DFT results

trigonal ordered Cd0.5Hg0.5S (P3m1), -0.75% biaxial strain in the (0001) plane by PBE0@PBE => calculated electronic band gap 1.87 eV
orthorhombic ZrNiSi2 (Pmm2) by PBEsol => V/N 14.8 Å3/atom
hexagonal Cs6CuAgO2 (P-6m2), -1.5% biaxial strain in the (0001) plane, other dimensions held by r²SCAN => mean nearest-neighbor separation 3.048 Å, d_min(O–first shell) 2.819 Å, first-shell O bond distance (max.) 2.819 Å
KNaMg2As2 (P4mm) by PET-OMAD-S (machine-learned potential) => wavenumber of the lowest-lying optical phonon at the Brillouin zone centre (negative if imaginary) 86.82 cm⁻¹
cubic Be2CrCo (Fm-3m) by r2SCAN+rVV10 => electronic density of states near the Fermi level (within about 0.2 eV) 0.590 states/eV per atom, Fermi velocity averaged over the Fermi surface 4.693 10⁵ m/s, spin polarisation near the Fermi level -35.92 %, highest spin magnetic moment among all atomic sites 2.708 Bohr magnetons
orthorhombic Sc2HfO5 (Cmc2_1) by MACE-MPA-0 (machine-learned potential) => V/N 13.7 Å3/atom
Tl4AgAlH8 (Cmmm) by PBE => volumetric mass density 6.189 g/cm3, mean nearest-neighbor separation 1.991 Å, length of lattice vector a 7.973 Å, b 8.282 Å, unit-cell edge length c 7.805 Å, mean bond length between the Al site and its 4 nearest neighbours 1.709 Å
rhombohedral LaFe3B4O12 (R32) by HSEsol (remark: not the ground state) => magnetic moment per atom 0.75 Bohr magnetons per atom
orthorhombic In2AlP2As (Imm2), -2% uniaxial strain along [010] by HSE06@PBE => calculated minimum direct band gap 1.769 eV
tetragonal ordered Ga0.5Al0.5Sb (P-4m2), -3% biaxial strain in the (001) plane by HSE06@PBE => calculated minimum direct band gap 1.094 eV
zinc-blende BP (F-43m) by PBE0@PBE => calculated minimum direct band gap 5.029 eV [lab value: BP (F-43m): smallest direct gap = 4.25 eV (film, photo- and electroreflectance)]
trigonal ordered In0.75Al0.25P0.875As0.125 (P3m1), on the lattice of Ga6Al2P7As by LDA => calculated minimum direct band gap 1.501 eV
trigonal Cs4RhCuC4 (P-3m1), +1.5% biaxial strain in the (11-20) plane by vdW-DF (remark: doubtful) => hole effective mass (harmonic mean over directions) 5.385 m0
monoclinic CaLa2TiO6 (P2_1/c) by PBEsol => V/N 13.3 Å3/atom
trigonal ordered Si0.5Ge0.5 (P3m1) by LDA => V/N 20.9 Å3/atom
rhombohedral PbSb2S2Te2 (R3m) by HSE06 => calculated minimum direct band gap 0.160 eV
TeBr2 (P42/mnm), at 4 GPa by r2SCAN+D3(BJ) => volumetric strain -20.49 %
monoclinic ZrSi5N8 (Pm) by PBE => hole effective mass (harmonic mean over directions) 1.211 m0
tetragonal NaAg2AsS4 (I-42m) by SevenNet-l3i5 (machine-learned potential) => V/N 24.1 Å3/atom
alpha-Ta2C (P-3m1) by WC => electronic density of states near the Fermi level (within about 0.2 eV) 0.235 states/eV per atom
trigonal TiPI (P3m1), on the lattice of ZrPI by HSE06 => calculated minimum direct band gap 1.737 eV
orthorhombic NbW2Mo3 (Cmm2), -3% biaxial strain in the (010) plane by PET-MAD-S 1.6 (machine-learned potential) => strain energy E_s 32.02 meV/atom, mean biaxial stress (tension positive) -10.89 GPa
Sc2Sb2SeS3Te2, sheet by PBEsol => calculated minimum direct band gap 1.475 eV
monoclinic nickel phosphorus trisulfide (C2/m) by r2SCAN+rVV10 => highest spin magnetic moment among all atomic sites 1.417 Bohr magnetons [lab value: ordered moment = 1.05 μB (monoclinic layered honeycomb, for Ni, quoted from earlier experiment)]
Al2O3 (R3m) by PBE => ΔH_f -2.89 eV per atom [lab value: Al2O3 (R-3c): formation enthalpy = -1675 kJ/mol, or -3.473 eV/atom (298.15 K)]
orthorhombic Nb2WSnSe8 (Imm2) by LDA => V/N 22.1 Å3/atom
monoclinic Ge2HfN4 (Pm) by PBEsol => volumetric mass density 6.623 g/cm3, mean nearest-neighbor separation 1.874 Å, length of lattice vector a 8.087 Å, b 3.192 Å, unit-cell edge length c 8.174 Å, interaxial angle β in the conventional cell 115.5 °
rhombohedral PdNi (R-3m) by PBE => electronic density of states near the Fermi level (within about 0.2 eV) 1.621 states/eV per atom, Fermi velocity averaged over the Fermi surface 2.803 10⁵ m/s, spin polarisation near the Fermi level -78.20 %, highest spin magnetic moment among all atomic sites 0.827 Bohr magnetons, total-energy difference E − E_C2/m 31.30 meV/atom
tetragonal barium triselenide (P-42_1m), +3% uniaxial strain along [100] by PBEsol => unit-cell edge length c 4.110 Å, volumetric mass density 5.715 g/cm3, mean nearest-neighbor separation 2.628 Å, d_min(Ba–first shell) 3.304 Å, first-shell Ba bond distance (max.) 4.110 Å, average transverse strain -1.021 % [lab value: unstrained BaSe3 (BaS3 type, P-421m): a = 7.28, c = 4.25 Å (X-ray powder diffraction), density = 5.52 g/cm³ (X-ray powder diffraction)]
In3GaTe2Se2 (F222), at 4.5 GPa by r²SCAN => V/N 26.2 Å3/atom
tetragonal Hf5Nb3C8 (P4/mmm), -1.5% biaxial strain in the (100) plane by PET-MAD-S 1.6 (machine-learned potential) => V/N 11.7 Å3/atom
A15 trimolybdenum silicide by PBEsol (remark: doubtful) => electronic density of states near the Fermi level (within about 0.2 eV) 0.409 states/eV per atom